Simulation summary

* monoclinic CuMgS2 (C2/m, no. 12), (100) facet, 10.0 Å slab: RPBE work function 5.07 eV
* delafossite CuGaO2, neutral Cu vacancy defect, 28-atom supercell: DFT-PBEsol calculated widest gap near the Fermi level 1.373 eV, calculated gap between filled and empty levels 0.000 eV [experiment: undoped CuGaO2 (R-3m): band gap = 2.55 eV (powder, optical absorption)]
* GeCrTe3, Al atom occupying a Cr lattice site in a sheet, 16.7% Al substitution: HSEsol electron affinity 4.23 eV
* α-quartz SiO2, (0001) facet, 7.4 Å slab: DFT (LDA) electron affinity 5.14 eV [experiment: SiO2 (amorphous): electron affinity = 0.9 eV (298 K)]
* trigonal Ga2AlAs2Sb (P3m1, no. 156), (11-20) facet, 10.4 Å slab: DFT-PBE mean distance to the nearest neighbour 2.511 Å, distance between the film's outermost nuclei 9.332 Å, shortest distance between two atoms 2.446 Å
* SnBiSbS4, neutral Bi on the Sb site in a sheet, 28-atom supercell: PBE+D3(BJ) (remark: doubtful) ionization potential 5.99 eV
* SrSnO3 (Imma), In substituting for Sn, 1 in 6: DFT-PBEsol substitution energy 2.44 eV
* α-GeTe (R3m, no. 160), (11-20) facet, 8.4 Å slab: HSE06@PBE calculated band gap 1.08 eV [experiment: bulk GeTe (R3m): optical gap = 0.8 eV (crystalline, approximate absorption edge, probably Burstein-shifted above the true gap)]